Computed values

[HSE06] NbIr2Al5 [I4/mmm]: theoretical band gap = 0.00 eV
[HSE06] NiAs-type IrSn [P63/mmc], at 6 GPa: volume = 18.7 Å³/atom; vs expt.: IrSn (P63/mmc) at ambient pressure: volume 19.05 Å³/atom (diffraction)
[MACE-MPA-0 (machine-learned potential)] V2FePt5 [Cmmm]: volume = 14.6 Å³/atom
[HSE06] Co7Ni3 [C2/m]: density of states within about 0.2 eV of the Fermi level = 0.277 states/eV per atom, spin polarisation near the Fermi level = -22.33 %, largest spin moment on one atom = 2.122 μB
[HSE06] CuIn5 [P4/mmm], (100) biaxial strain, ε = -4.5%: density of states within about 0.2 eV of the Fermi level = 0.381 states/eV per atom, mean in-plane stress, positive in tension = -2.336 GPa
[optB88-vdW] VRh6In [P4/mmm] (remark: doubtful: it includes the strain energy of another functional's geometry): formation energy = -0.27 eV/atom
[TASK] C18H16S2 [P21/c], at 1.5 GPa (remark: doubtful): hole mass (harmonic mean over directions) = 3.106 m_e
[PET-OMAD-S (machine-learned potential)] La3Rh4Si4 [Immm]: volume = 18.9 Å³/atom
[PET-OMat-S (machine-learned potential)] LiCoC2O6 [R-3]: bulk modulus = 77 GPa
[revM11] ordered Ga0.75Al0.25Se0.75S0.25 [P3m1]: theoretical band gap = 6.27 eV
[PBEsol+U] Ag2SnWO6 [R3]: theoretical smallest direct gap = 1.396 eV
[GGA-PBEsol] FeCoAl4O8 [F-43m], in the unit cell of CdCoAl4O8: density of states within about 0.4 eV of the Fermi level = 0.391 states/eV per atom, spin polarisation near the Fermi level = -100 %, largest spin moment on one atom = 3.364 μB
[r²SCAN] RuNi3Rh3Al [R3m]: formation energy = -0.08 eV/atom
[GGA-PBEsol] In3AsS3 [Cm], (010) biaxial strain, ε = -2.25%: volume = 26.3 Å³/atom
[GGA-PBEsol] L10 VIr: density = 15.01 g/cm³, mean distance to the nearest neighbour = 2.647 Å, lattice constant a = 2.718 Å, lattice constant c = 3.640 Å, mean distance from the Ir site to its 12 nearest neighbours = 2.671 Å; vs expt.: a = 2.74, c = 3.68 Å (tetragonally distorted CsCl type)
[r2SCAN+rVV10] La3Au2Sn4 [C2/m]: density of states within about 0.2 eV of the Fermi level = 0.465 states/eV per atom